{"compound": "Ga2SiS", "space_group": "I-42d", "method": "r2SCANh", "clamped-ion dielectric permittivity ε(∞)": 9.55, "lowest zone-centre optical mode frequency [cm-1]": 87, "highest zone-centre phonon wavenumber with the longitudinal-optical (LO) correction [cm-1]": 424}
{"compound": "K4MnCl6", "space_group": "R-3c", "system": "(10-11) surface", "method": "r2SCAN", "surface formation energy [J m⁻²]": 0.25}
{"compound": "(112)-oriented α-CuAlCl4 surface", "method": "r2SCAN+rVV10", "surface formation energy [J m⁻²]": 0.22}
{"compound": "Mg-Ag-Sn compound Mg4Ag3Sn", "space_group": "R-3m, rhombohedral", "method": "r2SCAN", "magnetic moment per atom [μB/atom]": 0.00}
{"compound": "Li-Co-Ga compound Li2CoGa8", "space_group": "P4/mmm, tetragonal", "system": "(001) slab, no spin", "method": "r2SCAN", "surface formation energy [J m⁻²]": 0.73}
{"compound": "3R-Nb2CS2", "method": "r2SCAN, from the Fermi surface", "mean intraband plasma frequency [eV]": 3.92}
{"compound": "Ir-Al compound IrAl3", "space_group": "P63/mmc, hexagonal", "method": "r2SCAN", "atomic volume [Å³/atom]": 15.3}
{"compound": "indium aluminum phosphide (In2AlP3)", "space_group": "Cc, monoclinic", "system": "temperature: 300", "method": "Boltzmann equation in PET-MAD, on a structure that the potential relaxed and DFT didn't", "ratio of coherences' conductivity κC to total lattice thermal conductivity at 300 K (Boltzmann equation, machine-learned force field) [%]": 0.45, "4ph share of the total scattering rate of heat-carrying phonons at 300 K (phonon BTE with an ML potential) [%]": 10.1, "mean free path above which phonons carry half of the heat at 300 K (Boltzmann transport, machine-learned potential) [nm]": 492.7, "MLIP lattice thermal conductivity in the a direction at 300 K from the phonon BTE [W/(m·K)]": 23.06, "b-axis lattice thermal conductivity at 300 K (machine-learned interatomic potential, phonon BTE) [W/(m·K)]": 19.05, "lattice thermal conductivity along [001] at 300 K obtained by solving the BTE with MLIP force constants [W/(m·K)]": 24.12}
{"compound": "MgZn3S4", "space_group": "I-42m", "method": "HSE06", "calculated smallest direct gap [eV]": 3.67, "expt.": "Zn0.75Mg0.25S (alloy, P63mc): band gap 3.95 eV (film, 300 K, optical transmission)"}
{"compound": "TiNb5", "space_group": "C2/m", "system": "(20-1) surface", "method": "r2SCAN", "surface formation energy [J m⁻²]": 2.16}
{"compound": "Mg8V5O16", "space_group": "P-1", "method": "r2SCAN+U", "B0 [GPa]": 148}
{"compound": "barium copper arsenide (Ba3Cu4As4)", "space_group": "C2/m, monoclinic", "system": "(60-1) slab", "method": "r2SCAN", "work function [eV]": 3.56}
{"compound": "tetragonal spinel CuCr2O4", "method": "r2SCAN+U", "maximum magnetic moment on an individual atom [μ_B]": 2.42, "Js [T]": 0.82, "energy gain of the FM state over the most stable alternative spin configuration [meV per magnetic atom]": -90, "expt.": "ordered moment 2.61 μB (for Cr, the total of its ferrimagnetic and antiferromagnetic components, at 2 K, by neutron diffraction, on a powder), net moment 0.104 μB/atom (at 2 K, by SQUID magnetometry, on a powder)"}
{"compound": "TiO2", "space_group": "P21/m", "method": "r2SCAN", "B0 [GPa]": 175, "expt.": "TiO2 (rutile, P42/mnm): bulk modulus 209 GPa (from high-pressure experiments)"}
{"compound": "terbium nickel germanide (TbNi6Ge4)", "space_group": "P-6m2, hexagonal", "method": "r2SCAN", "shear modulus μ [GPa]": 60, "Young's modulus of elasticity [GPa]": 160}
{"compound": "GdCo12B6", "space_group": "R-3m", "method": "r2SCAN+DMFT at 600 K with a fixed double counting", "DMFT-calculated visible light transmission (VLT) through a 10 nm metal layer [%]": 25, "paramagnetic gap from the DMFT optics calculation [eV]": 0.0, "conductivity spectral weight from 0 to 0.5 eV in DMFT, normalised to its band-theory value [%]": 88, "absorption coefficient at a wavelength of 5000 nm from dynamical mean-field theory [per μm]": 31.5, "R(5000 nm) from DMFT [%]": 87, "share of incident solar energy absorbed by a flat surface in DMFT [%]": 39.3}
{"compound": "Fe-Al compound Fe5Al4", "space_group": "I4/mmm, tetragonal", "method": "r2SCAN", "second-largest principal plasma energy ħω_p as a fraction of the largest": 0.87, "flat-surface solar absorptance [%]": 39, "daylight transmittance at a film thickness of 10 nm [%]": 26, "plasmonic figure of merit −ε′/ε″ at 633 nm": 0.14, "spectral reflectance at 633 nm [%]": 53, "reflectance contrast between polarisations at 633 nm [points]": 5}
{"compound": "Sr3W2O9", "space_group": "R-3c", "method": "r2SCAN", "atomic volume [Å³/atom]": 13.3}
{"compound": "CeBi2O4Se", "space_group": "P4/mmm, tetragonal", "method": "BSE on r2SCAN", "X-ray linear dichroism (XLD) at the oxygen K edge [Mb]": 0.74, "redshift of the first oxygen K-edge peak from the conduction band onset by the Bethe-Salpeter equation [eV]": 0.4}
{"compound": "sodium protactinium oxide (NaPaO3)", "space_group": "Pm-3m, cubic", "method": "r2SCAN", "E_f [eV per atom]": -3.22}
{"compound": "tantalum molybdenum sulfide (Ta3MoS8)", "space_group": "Cm, monoclinic", "method": "r2SCAN+rVV10", "atomic volume [Å³/atom]": 19.1}
{"compound": "HfRh", "space_group": "Pm-3m", "system": "(211) surface", "method": "r2SCAN", "work function [eV]": 3.80}
{"compound": "bismuth iron oxide (Bi3FeO7)", "space_group": "P21, monoclinic", "method": "r2SCAN", "TDDFT reflectance at 58.4 nm [%]": 8.2, "TDDFT reflectance at 30.4 nm [%]": 0.67, "TDDFT absorption depth at 58.4 nm [nm]": 10.9, "TDDFT absorption depth at 30.4 nm [nm]": 15.1}
{"compound": "Ca-Au compound Ca5Au2", "space_group": "C2/c, monoclinic", "method": "r2SCAN+rVV10", "E_f [eV per atom]": -0.54}
{"compound": "Fe-Pd compound Fe3Pd8", "space_group": "C2/m, monoclinic", "method": "r2SCAN", "width of the hyperbolic energy window [eV]": 0.00, "C*": 1, "color coordinate L*": 86, "a* (CIE 1976 L*a*b*)": 0.00, "CIE b*": 1, "lowest principal plasma energy [eV]": 4.57}
{"compound": "silver magnesium manganese oxide (Ag2MgMnO4)", "space_group": "P2/c, monoclinic", "system": "temperature: 300", "method": "r2SCAN", "four-phonon scattering fraction for heat-carrying modes at 300 K from the Boltzmann transport equation with r2SCAN [%]": 15.8, "mean free path above which phonons carry half of the heat at 300 K (Boltzmann transport, r²SCAN) [nm]": 41.0}
{"compound": "zinc hafnium oxide (ZnHfO3)", "space_group": "R-3c, rhombohedral", "method": "r2SCAN", "B0 [GPa]": 204}
{"compound": "CoN", "space_group": "F-43m", "system": "(110) surface, no spin", "method": "PBEsol", "surface formation energy [J m⁻²]": 1.41}
{"compound": "Zr6Mn7", "space_group": "C2/m", "system": "(001) surface", "method": "r2SCAN+rVV10", "surface formation energy [J m⁻²]": 2.15}
{"compound": "Ca3In2As4", "space_group": "Pnnm", "system": "(121) surface", "method": "r2SCAN+rVV10", "surface formation energy [J m⁻²]": 0.85}
{"compound": "Mg-Au-Zn compound MgAuZn", "space_group": "Cmcm, orthorhombic", "method": "r2SCAN", "magnetic moment per atom [μB/atom]": 0.00}
{"compound": "CoNbO4", "space_group": "C2/m", "method": "r2SCAN", "lattice contribution to the thermal conductivity along a at 300 K (Boltzmann transport, r2SCAN functional) [W/(m·K)]": 23.53, "lattice contribution to the thermal conductivity along b at 300 K (Boltzmann transport, r2SCAN meta-GGA) [W/(m·K)]": 31.18, "lattice thermal conductivity along [001] at 300 K obtained by solving the BTE with r2SCAN force constants [W/(m·K)]": 24.09, "mean free path above which phonons carry half of the heat at 300 K (Boltzmann transport, r²SCAN) [nm]": 103.6, "mean κ_lat at 300 K with no phonon–isotope scattering (r2SCAN phonon BTE) [W/(m·K)]": 26.27, "four-phonon scattering fraction for heat-carrying modes at 300 K from the Boltzmann transport equation with r2SCAN [%]": 2.5}